According to DFT-r2SCAN, AlAs2Ga2Sb (Cm) has a m_h* (harmonic average over directions) of 0.150 m_e.

According to TM, Al2Se6Sr3 (I4/mmm) has a density of states N(E) averaged over approximately E_F ± 0.4 eV of 0.110 states/eV per atom.

According to DFT-HSE06, indium monosulfide (Pnnm) (-1.2% equibiaxial strain in (100)) (remark: doubtful: the result may owe much to the strain of another method's geometry) has a computed smallest direct gap of 2.671 eV. As measured, unstrained InS (Pnnm) has a smallest direct gap of 2.44 eV (single crystal, 300 K, optical measurements).

At the DFT-HSE06 level, IrRhScSi2 (I-4m2) shows a computed energy gap of 0.00 eV.

At the DFT-r2SCAN level, AuGaTe2 (P1) (remark: doubtful: it relaxed to a cell whose proportions differ from the given one's by over 8%) shows a computed energy gap of 0.74 eV.

According to SOGGA11-X, AsCdInS (R3m) has a mean atomic volume of 27.3 Å³/atom.

According to rVV10, ReSe2Te2W (P3m1) has a mean atomic volume of 23.9 Å³/atom.

According to PET-OMAD-S (machine-learned potential), A7 P (R-3m) has a c44 of 93.81 GPa, a ν_H of 0.105, a longitudinal wave speed c_L in a polycrystal of 7.071 km/s, a polycrystalline transverse sound velocity of 4.698 km/s and a Debye temperature from elastic wave velocities of 621.2 K. Experimentally, P (red) has a Debye temperature of 325 K (0 K). Experimentally, P (white, I-43m) has a Poisson's ratio of 0.335.